| Crystal | Symmetry | System | Functional | Remark | Result | experiment |
|---|---|---|---|---|---|---|
| LiNi6Ga6 | Immm | (110) surface, no spin | DFT-r2SCAN | - | surface formation energy 1.6 J m-2 | - |
| Fe8Al | I4/mmm | (110) surface, slab: large | RPBE | - | RPBE Ead(CO) -1.61 eV | - |
| Cd2SnSiN4 | Pmn21 | - | DFT-HSE06 | - | calculated energy gap 1.4 eV | - |
| LaNdAl6 | P-6m2 | - | DFT-r2SCAN | - | ΔHf -0.5 eV/atom | - |
| M-YTaO4 | - | - | DFT-r2SCAN | - | density 7.53 g/cm^3; energy relative to the most stable decomposition products -60 meV atom⁻¹; cohesive energy 7.44 eV/atom | YTaO4 (phase not stated): density 7.5 g/cm³ (Nb-activated phosphor) |
| Mg2Ge3O8 | P63mc | - | HSE06 with spin-orbit coupling where it matters, at 300 K | - | HSE06 electron DOS mass 0.34 mₑ | - |
| Hf5N2 | C2/c | - | DFT (LDA) | - | ΔHf -1.3 eV/atom | - |
| La2Mn2Si2C | C2/m | - | DFT-r2SCAN | - | incompressibility 76 GPa | - |
| TlF | Pbcm | - | r2SCAN+rVV10 | - | cell volume per atom 20 A^3/atom | volume 21.68 Å³/atom (diffraction) |
| Hf5Ge2Sb2 | Cmce | - | DFT-r2SCAN | - | incompressibility 122 GPa | - |
| wolframite-type MgWO4 | P2/c | - | r2SCAN+U | - | density 6.89 g/cm^3; energy relative to the most stable decomposition products -100 meV atom⁻¹ | density 6.89 g/cm³ |
| Cd3TeS2 | Fdd2 | interstitial F | the study of a defect in DD-RSH-CAM (with r2SCAN+rVV10's lattice and size correction) | - | EC − ED (DD-RSH-CAM) 1.35 eV; DD-RSH-CAM acceptor ionisation energy of the defect, measured from the valence band edge 0.74 eV; DD-RSH-CAM depth of the defect's deepest level from the nearer band edge 0.74 eV | - |
| rhombohedral GeSb2Te4 | - | - | DFT-HSE06 | - | calculated energy gap 0.6 eV | - |
| Hf20VAg3Sn12 | P-31m | - | DFT-PBEsol | - | ΔHf -0.4 eV/atom | - |
| TaCoSi | Pnma | - | DFT-r2SCAN | - | incompressibility 253 GPa | - |
| Mn7GeN2 | Fm-3m | - | r2SCAN+rVV10 | - | cell volume per atom 12 A^3/atom | - |
| CsGdHgTe3 | Cmcm | (010) surface | band alignment (HSE06, as a correction to r2SCAN+rVV10) | - | lowest carrier injection barrier from InP calculated with the HSE06 hybrid functional -2.42 eV; Ev(InP) − Ev (HSE06, lowest-energy facet) -2.42 eV; electron injection barrier from InP at the most stable face (HSE06) 2.73 eV | - |
| Y4SiSe3 | I4/mmm | - | DFT-r2SCAN | - | density 5.30 g/cm^3; energy relative to the most stable decomposition products -2 meV atom⁻¹; cohesive energy 5.43 eV/atom; total density of states (TDOS) at EF 0.34 per eV per atom | - |
| Mg16TiAl12 | I-43m | - | DFT-r2SCAN | - | cell volume per atom 19 A^3/atom | - |
| Ca5Al2Sb6 | Pbam | (041) surface plane | r2SCAN+rVV10 | - | WF 4.2 eV | - |
| LiPb24O48 | P-4 | non-spin-polarized | DFT-r2SCAN | - | ΔHf -1.0 eV/atom | - |
| MnFe4SiB2 | I4/mcm | (213) surface plane | DFT-r2SCAN | - | surface formation energy 2.4 J m-2 | - |
| In2Ti2O7 | Fd-3m | - | a fit to the RPA's screening (on r2SCAN's bands) | - | screening wavenumber 1.41 Å⁻¹ | - |
| defect chalcopyrite ZnGa2Te4 | - | - | a search for surface states (r2SCAN) | may differ on a face or cut of like energy | calculated extent of unoccupied surface states into the band gap 0.00 eV; calculated extent of occupied surface states into the band gap 0.38 eV; calculated portion of the bandgap spanned by surface states 0.38 eV | - |